DFT results

LaMgSb2 in P4/nmm
functional: r2SCAN+rVV10
volume: 27.9 Å³ per atom

Ca2MnN3 in P-1
functional: r2SCAN
volume: 13.4 Å³ per atom

Ca2Co2Rh2IrB4 in Fmmm
functional: r2SCAN
volume: 12.9 Å³ per atom

LiIrSb in P4/nmm
functional: r2SCAN
volume: 18.4 Å³ per atom

NiIrZn2 in Fm-3m
functional: r2SCAN
volume: 12.7 Å³ per atom

Ba6Pt2IBr3 in C2/m
functional: r2SCAN+rVV10
volume: 37.3 Å³ per atom

NbGa2Al in I4/mmm
functional: r2SCAN
volume: 15.5 Å³ per atom

Sr2Mg5Ga3 in Cmc21
functional: r2SCAN
volume: 24.6 Å³ per atom

Ba4In2O in I41/amd
functional: r2SCAN
volume: 33.4 Å³ per atom

LiPb2SbSe4 in Imma
functional: r2SCAN+rVV10
volume: 25.7 Å³ per atom

LiSr2Pt2Al in Ibam
functional: r2SCAN
volume: 23.1 Å³ per atom

CuV2F12 in P-1
functional: r2SCAN+U+rVV10
volume: 12.0 Å³ per atom

Rb2NbNiS4 in Fddd
functional: r2SCAN+rVV10
volume: 27.2 Å³ per atom

ZrRuIrAl in F-43m
functional: r2SCAN
volume: 15.5 Å³ per atom

Na2Mn3I2Cl6 in R-3m
functional: r2SCAN+U+rVV10
volume: 26.6 Å³ per atom

Y5Ge2Bi2 in Cmce
functional: r2SCAN+rVV10
volume: 27.0 Å³ per atom

Ga27As25N2 in P1
functional: r2SCAN
volume: 21.7 Å³ per atom

Sr2Pd4Bi3 in Cmce
functional: r2SCAN
volume: 23.8 Å³ per atom

Zn2MnNbO6 in P1
functional: r2SCAN+U
volume: 10.8 Å³ per atom

Sr2Ni3ZnGe4 in P-4m2
functional: r2SCAN
volume: 17.8 Å³ per atom

Li2Ce2Ge3 in Cmcm
functional: r2SCAN
volume: 21.0 Å³ per atom
measured: volume 20.88 Å³/atom (200 K, diffraction)

CaSi3 in I4/mmm
functional: r2SCAN
volume: 18.5 Å³ per atom

Bi2ScAlO6 in P21/c
functional: r2SCAN
volume: 11.9 Å³ per atom

Zn2Ga3 in C2/m
functional: r2SCAN
volume: 16.5 Å³ per atom